| Crystal | Symmetry | System | Theory | Magnetization M [μ_B/atom] | experiment |
|---|---|---|---|---|---|
| W2CrSi2C5 | P3m1 | - | DFT (PBEsol) | 0.11 | - |
| Li2CrOCl5 | Cm, No. 8 | - | mTASK | 0.11 | - |
| Fe3Ge | Pm-3m, No. 221 | +1.6% equibiaxial strain in (001) | BLYP | 1.63 | unstrained Fe3Ge (cubic L1_2 (ε1), Pm-3m): saturation moment per atom = 1.65 μB (0 K) |
| CuFeSb | P4/nmm, No. 129 | - | HSE06 hybrid DFT | 0.91 | saturation moment per atom = 0.5667 μB (polycrystal, 2 K, SQUID magnetometry) |